{"compound": "4H-elemental silicon", "system": "+3% biaxial strain in the (11-20) plane, other dimensions held", "experiment": "unstrained Si (Fd-3m): smallest direct gap = 3.5 eV (approximate value)", "method": "DFT-PBEsol", "calculated smallest valence-to-conduction band gap at the same k-point [eV]": 0.997}
{"compound": "Heusler Co₂FeIn", "space_group": "Fm3̄m", "method": "DFT-PBEsol", "remark": "doubtful", "average DOS within approximately ±0.2 eV of the Fermi level [states/eV per atom]": 0.341, "near-EF spin polarization [%]": 23.59}
{"compound": "Cd3 O5 Zn2", "space_group": "R3̄m", "system": "+2% uniaxial strain along [0001], other dimensions held", "experiment": "Cd0.6Zn0.4O (alloy, Fm-3m): smallest direct gap = 2.7 eV (film)", "method": "DFT (r2SCAN)", "calculated smallest valence-to-conduction band gap at the same k-point [eV]": 0.508}
{"compound": "Mo1 S2 Se2 W1", "space_group": "P6̄m2", "experiment": "Mo1 S2 Se2 W1 (alloy, P63/mmc): optical gap = 1.74 eV (nanostructure, UV-Vis absorbance)", "method": "DFT (r2SCAN)", "calculated smallest valence-to-conduction band gap at the same k-point [eV]": 1.314}
{"compound": "C1 N2 Nb2 Ta1", "space_group": "Imm2", "system": "-1% biaxial strain in the (010) plane", "method": "PET-OMat-S (machine-learned potential)", "volume per atom [Å³ per atom]": 11.0}
{"compound": "B4 Fe1 Mn4 Ni1", "space_group": "C2/m", "method": "revPBE", "magnetic moment [Bohr magnetons per atom]": 1.03}
{"compound": "Ge3In2O6", "space_group": "I4/mmm", "method": "DFT-PBEsol", "me* [m_0]": 0.52}
{"compound": "PdNb2S6", "system": "sheet, +1% biaxial strain in its plane", "method": "DFT-PBEsol", "calculated E_gap [eV]": 0.00}
{"compound": "Fe2 Ga1 N1", "space_group": "P2₁", "method": "DFT-PBEsol", "magnetic moment [Bohr magnetons per atom]": 0.47}
{"compound": "Mg1 Sb2", "space_group": "P2₁/m", "method": "DFT (LDA)", "volume per atom [Å³ per atom]": 25.7}
{"compound": "In1 N2 Sc1", "space_group": "Cmmm", "method": "DFT (r2SCAN)", "E_f [eV per atom]": -1.03}
{"compound": "wurtzite cadmium(II) selenide", "system": "+0.75% biaxial strain in the (0001) plane", "method": "DFT-PBEsol", "lattice strain perpendicular to the (0001) planes [%]": -0.683}
{"compound": "aluminum orthoniobate", "space_group": "Cmmm", "system": "+2% biaxial strain in the (001) plane", "method": "DFT-PBE", "softest optical mode frequency at q = 0 (negative if unstable) [1/cm]": -83.38, "mean clamped-ion dielectric constant": 5.206, "static refractive index n(0) averaged over directions": 2.282}
{"compound": "In1 Na1 O1", "space_group": "P4/mmm", "method": "MACE-MPA-0 (machine-learned potential)", "VRH shear modulus G [GPa]": 37.92, "Young's modulus (Voigt–Reuss–Hill average) [GPa]": 94.34, "maximum zone-centre phonon frequency ω_max of the modelled cell [1/cm]": 376.0, "Poisson's ratio from the Hill-averaged bulk and shear moduli": 0.244, "polycrystalline longitudinal sound velocity [km/s]": 4.692, "shear sound speed (polycrystalline) [km/s]": 2.730}
{"compound": "M-type lutetium orthotantalate", "space_group": "C2/c", "experiment": "LuTaO4 (P2/c): volume = 11.92 Å³/atom (diffraction)", "method": "CHGNet 0.3.0 (machine-learned potential)", "volume per atom [Å³ per atom]": 12.0}
{"compound": "Bi9 Co1 Nd5", "space_group": "P4/n", "method": "DFT-PBE", "unit-cell edge length a [angstrom]": 10.22, "c lattice constant [angstrom]": 8.963}